First-principles data

Formula  Space group  System  measured  Functional  Shear modulus [GPa]  Young's modulus [GPa]
cubic Pa  Fm3̄m  spin-restricted  -  DFT-r2SCAN  33.9  91.3
triclinic K₉HC₁₃O(OH)₈  P1  -  -  r²SCAN+rVV10  21  53
AgMgAuHfO4  Pmma  -  -  DFT-r2SCAN  44  119
trigonal CaMgBe₄N₄  P3̄m1  -  -  DFT-r2SCAN  163  376
orthorhombic Zr₃Re₁₀N₂₀  Pmma  -  -  DFT-r2SCAN  135  340
rhombohedral MoB₄  R3̄m  -  -  DFT (LDA)  223  538
Cu3Al4O8  P21/c  -  -  r²SCAN+U  81  210
triclinic Sn₃(SO₄)₂(SeO₄)₄  P1̄  -  -  r²SCAN+rVV10  29  67
Hg3ZnF4  P21/c  -  -  r²SCAN+rVV10  18  49
trigonal ZnI₂  P3m1  -  -  r²SCAN+rVV10  6  17
orthorhombic Nd₂YSbO₇  C222₁  -  -  DFT-PBEsol  75  191
monoclinic Y₂Si₂O₇  P2/c  -  Y2Si2O7 (C2/m): shear modulus = 65 GPa; Y2Si2O7 (beta (type C), C2/m): Young's modulus = 188 GPa (ceramic, 300 K, nanoindentation)  r²SCAN+rVV10  58  152
cubic MgPt₃ZnB  P2₁3  -  -  DFT-r2SCAN  44  122
Hg3CdO4  C2  -  -  r²SCAN+rVV10  20  53
tetragonal PdCd₄  I4/m  -  -  r²SCAN+rVV10  23  64
hexagonal AgCu₃O₄  P6̄m2  -  -  DFT-r2SCAN  45  122
monoclinic PdRuIr₂Te₈  P2₁/m  -  -  r²SCAN+rVV10  45  117
orthorhombic Ni₅SiBi  Cmcm  -  -  DFT (LDA)  43  111
trigonal Gd₂YO₃BrF₂  P3̄m1  -  -  r²SCAN+rVV10  32  82
monoclinic LiTiTa₃N₅  C2  -  -  DFT-r2SCAN  195  475
monoclinic Ti₉Si₅Te₂  P2₁/c  -  -  DFT-PBEsol  84  208
tetragonal Mo₃₁Rh₅Al₄  P4/mmm  -  -  DFT-r2SCAN  114  298
monoclinic Sn₃O₂Br₂  P2₁/m  -  -  r²SCAN+rVV10  11  28
rhombohedral HgTiTeO₆  R3  -  -  DFT-r2SCAN  86  217
rhombohedral HgIn₁₄Se₁₄  R3  -  -  DFT-PBEsol  9  23
moganite (SiO2)  C2/c  -  SiO2 (P3121): shear modulus = 44.3 GPa (295 K, Voigt-Reuss-Hill average of measured elastic constants); SiO2 (amorphous, fused quartz): Young's modulus = 73 GPa  DFT-r2SCAN  29  64
tetragonal Ca₂YRe₂Co₂Si₄  I4̄m2  -  -  DFT-r2SCAN  49  121
monoclinic NbMo₃B₄  Cm  -  -  DFT-r2SCAN  203  500
monoclinic BaTi₆Ta₃C₆O₆  C2/m  -  -  DFT-r2SCAN  84  214
white tin (Sn)  -  -  shear modulus = 18.4 GPa (cast), Young's modulus = 49.9 GPa (β, 293 K)  r²SCAN+rVV10  26  69
Y5ZrAl3Si6  Imm2  -  -  DFT-r2SCAN  69  169
orthorhombic Fe₃Al₂  Pmmm  -  -  DFT-r2SCAN  62  154